BaPdSb2 in Cmcm, orthorhombic
functional: r2SCAN+rVV10
minimum Pd–Sb interatomic distance: 2.67 Å
minimum Ba–Sb interatomic distance: 3.61 Å

6H-Ba3CdO9Ru2
functional: DFT-r2SCAN
⟨V_Bader⟩(Ba): 23.0 Å^3
⟨V_Bader⟩(Cd): 12.7 Å^3
⟨V_Bader⟩(Ru): 9.6 Å^3
⟨V_Bader⟩(O): 13.0 Å^3

FeGeMoO6 in P42nm, tetragonal
functional: r2SCAN+U
formation enthalpy: -1.87 eV per atom

AlMn2Ru in F-43m, cubic
functional: DFT-r2SCAN
volume-normalised absorption cross-section of a small spherical particle in water over 400–700 nm: 12 μm²/μm³
volume-normalised absorption cross-section of a small spherical particle in water over 700–1350 nm: 4.6 μm²/μm³

CsGaSe3 in P21/c, monoclinic
functional: DFT-HSE06
calculated direct band gap: 2.80 eV
calculated Eg^SOC: 2.72 eV
experiment: optical gap 2.17 eV (at an unstated temperature, by diffuse reflectance, on a powder), band gap 2.17 eV (monoclinic, one-dimensional chains with diselenide units, powder, UV/vis diffuse reflectance)

AgBiZnF6 in P-31c
functional: DFT-r2SCAN
ab-plane hole mass: 22 m0
mh* (∥ c): 9.6 m0

Ba2BiFeO6 in Fm-3m, cubic
functional: DFT-r2SCAN
average iron spin moment with its induced spin polarisation included: 4.73 μB

MgMn3Pd4 in Fmmm, orthorhombic
functional: DFT-r2SCAN
elastic stiffness constant C11: 211 GPa
elastic stiffness constant C12: 118 GPa
elastic stiffness constant C13: 58.0 GPa
elastic stiffness constant C22: 182 GPa
elastic stiffness constant C23: 115 GPa
elastic stiffness constant C33: 213 GPa

LaScZn17 in R3m, rhombohedral
functional: DFT-r2SCAN
volume-normalised absorption cross-section of a small spherical particle in water over 400–700 nm: 9.1 μm²/μm³
volume-normalised absorption cross-section of a small spherical particle in water over 700–1350 nm: 3.9 μm²/μm³

Br5Cl2Ge2Rb3 in I4/mmm, tetragonal
functional: r2SCAN+rVV10 shifted to the HSE06 gap
long-wavelength limit of the optical refractive index n∞: 2.32
high-frequency dielectric constant: 5.38
refractive index at 589 nm: 2.58
birefringence Δn at long wavelengths: 0.444
birefringence (λ = 589 nm): 0.644
direct optical absorption onset E_onset at 1 μm⁻¹: 1.34 eV

AgCl12Cu5 in P-1, triclinic
functional: r2SCAN+rVV10 shifted to the HSE06 gap
calculated absorption onset relative to the band gap: 0.48 eV
direct optical absorption onset E_onset at 10 μm⁻¹: 2.32 eV
absorption coefficient at 589 nm from direct transitions: 4.8 per μm
theoretical maximum power conversion efficiency of a 0.5 μm thick solar cell from direct absorption: 18.2 %

Ca2Pt6Si3 in P-62m
functional: DFT-r2SCAN
average volume per atom: 17.6 Å^3/atom